First-principles data

1. InAl2GaAs3Sb (space group #1), P1 order with 58% unlike pairs: HSE calculated band-gap energy 1.2 eV
2. Sn4S3Se3Te2 (space group #6), on the lattice of Pt4S3Se3Te2: PBE+D3(BJ) calculated band-gap energy 0.0 eV
3. Co6AgNi intermetallic (space group #187): vdW-DF-C09 calculated band-gap energy 0.0 eV
4. CrNiAs2Se6 (space group #5): rev-vdW-DF2 calculated band-gap energy 0.0 eV
5. Sr2ZrHfO6 (strontium zirconium hafnium oxide) (space group #87): PBE0@PBE calculated band-gap energy 6.5 eV
6. SnSiC2 (space group #156): r²SCAN calculated band-gap energy 0.0 eV
7. YMn3Nb3Ge6 (yttrium manganese niobium germanide) (space group #183), +1.6% biaxial strain in the (0001) plane: r²SCAN calculated band-gap energy 0.0 eV
8. WMoS2Se2 (space group #156): GW (G0W0@PBEsol) calculated band-gap energy 1.1 eV [measured: WMoS2Se2 (alloy, P63/mmc): optical gap = 1.74 eV (nanostructure, UV-Vis absorbance)]
9. paratellurite (TeO2): SCAN calculated band-gap energy 3.1 eV [measured: band gap = 3.58 eV (powder, 295 K, diffuse reflectance)]
10. Zr3SiO8 (space group #10): GGA-PBEsol calculated band-gap energy 2.6 eV
11. MgZnO2 (magnesium zinc oxide) (space group #129): HSE06@PBE calculated band-gap energy 3.6 eV [measured: Mg0.5Zn0.5O (alloy): band gap = 4.5 eV (film, metastable solid solution)]
12. BN (space group P-6m2), +2% biaxial strain in the (0001) plane: optB88-vdW calculated band-gap energy 4.1 eV [measured: unstrained BN (P-6m2): optical gap = 6.04 eV (deep-UV cryogenic micro-photoluminescence of the exciton)]
13. LaAgV2O6 (space group P4/mmm), at 2 GPa: GGA-PBEsol calculated band-gap energy 0.0 eV
14. WVS4 (space group P-6m2): r2SCAN+rVV10 calculated band-gap energy 0.0 eV
15. GaSBr (space group #59), on the lattice of CrSBr: HSE03 calculated band-gap energy 1.8 eV
16. vacancy-ordered double perovskite Cs2PtBr6: PBE0 calculated band-gap energy 3.1 eV [measured: optical gap = 1.88 eV (powder)]
17. AlN (aluminum nitride) (space group #194), +1.5% uniaxial strain along [11-20]: HSEsol calculated band-gap energy 6.1 eV [measured: unstrained AlN (2H, P63mc): band gap = 6.2 eV (direct)]
18. CdZnSi2O6 (space group #146), +1.5% uniaxial strain along [1-100]: AM05 calculated band-gap energy 3.0 eV
19. MgPbO2 (magnesium lead oxide) (space group #129): PBE+D3 calculated band-gap energy 1.8 eV
20. TiNbO4 (titanium niobium oxide) (space group #65), +3% biaxial strain in the (001) plane: GGA-PBEsol calculated band-gap energy 0.0 eV
21. CuAlW2O8 (copper aluminum tungsten oxide) (space group #3): GGA-PBE calculated band-gap energy 0.7 eV
22. AlBN2 (space group #156): GW (G0W0@PBEsol) calculated band-gap energy 5.6 eV
23. CdSeMoO6, nanosheet, +1% biaxial strain in its plane: LDA calculated band-gap energy 3.1 eV
24. NbWS2Te2, nanosheet, +0.5% biaxial strain in its plane: rVV10 calculated band-gap energy 0.0 eV
25. CdSnO3 (space group Pnma), +2.25% uniaxial strain along [010], other dimensions held: HSE06@PBE calculated band-gap energy 2.3 eV [measured: unstrained CdSnO3 (Pnma): band gap = 3.0 eV (powder)]
26. CsCuBr3 (cesium copper bromide) (space group #20), -1.5% biaxial strain in the (010) plane: PBE0 calculated band-gap energy 1.2 eV [measured: unstrained CsCuBr3 (orthorhombic, face-sharing octahedral dimers, C2221): band gap = 1.8 eV (powder, 300 K, diffuse reflectance UV-Vis)]
27. Cu4In3GaO8 (space group P2/m), +2% uniaxial strain along [100]: GGA-PBEsol calculated band-gap energy 0.4 eV
28. In3GaSe4 (space group P3m1): r2SCAN+rVV10 calculated band-gap energy 0.7 eV
29. MgCdZn2O4 (magnesium cadmium zinc oxide) (space group #38), +1.5% uniaxial strain along [010], other dimensions held: HSE06@PBE calculated band-gap energy 2.2 eV
30. InLi3O2 (indium lithium oxide) (space group #166): GGA-PBE calculated band-gap energy 0.9 eV
31. tetragonal CaTiO3 perovskite: WC calculated band-gap energy 2.3 eV [measured: CaTiO3 (orthorhombic, Pnma): band gap = 3.6 eV]
32. CdSnSi2O7 (space group #5): HSE06@PBE calculated band-gap energy 4.5 eV